intermetallic V3Fe [Pm-3n], (110) facet, spin-restricted | DFT (PBEsol) | surface formation energy 3.41 J/m^2
AgZn2GaS4 [Pmn21], temperature: 300 | Boltzmann equation in r2SCAN | r2SCAN BTE lattice thermal conductivity at 300 K, averaged over x, y and z 4.45 W m-1 K-1 | smallest eigenvalue of the κL tensor at 300 K (r2SCAN-BTE) 4.29 W m-1 K-1 | κL anisotropy (max/min) at 300 K from the r²SCAN phonon BTE 1.07 | mean fractional phonon linewidth ⟨Γ/ω⟩ at T = 300 K from r²SCAN 1.7 % | proportion of the phonon thermal conductivity due to interband tunnelling at 300 K in r2SCAN 2.77 %
Ca2Si (calcium silicide) [Fm-3m] | DFT (r2SCAN) | formation energy from the elements -0.55 eV per atom; vs experiment: Ca2Si (Pnma): formation enthalpy -168 kJ/mol (powder, 298 K, Knudsen effusion mass spectrometry and microbalance)
Mo2C [Pbcn] | DFT (r2SCAN) | compression modulus 308 GPa; vs experiment: bulk modulus 307 GPa (by high-pressure x-ray diffraction)